Within PBEsol, AlAg (No. 156) is found to have an atomic volume of 16.3 A^3/atom. In experiments on AlAg (R-3m), the volume is 17.18 Å³/atom (diffraction).